[AM05] PtFeMnTi (Pmmm, #47), -2.4% uniaxial deformation along [001]: magnetization M = 1.09 μB/atom
[DFT-PBEsol] SnMnSr (P4/nmm, #129): atomic volume = 26.3 Å³/atom; vs observed: volume = 28.01 Å³/atom (diffraction)
[DFT-r2SCAN] Cs2KGaF6 (Fm-3m), +1% uniaxial strain along [001]: electron effective mass = 0.48 m₀
[DFT-PBEsol] PbZn7Se7Te (P3m1, #156) (remark: doubtful: the gap is so narrow that the bands may be inverted): directionally averaged hole effective mass (harmonic mean) = 0.337 m₀